DFT results

ilmenite-type LiNbO3 in R-3, (10-11) surface, 17.3 Å film / PBE / ionization energy 7.41 eV
PdSe2 (palladium diselenide) in Pa-3, (001)-oriented surface, 6.2 Å thick layer / WC / work function 5.07 eV; vs experiment: PdSe2 (puckered pentagonal layered, Pbca): work function 4.88 eV (film, 20 layers, Kelvin probe force microscopy)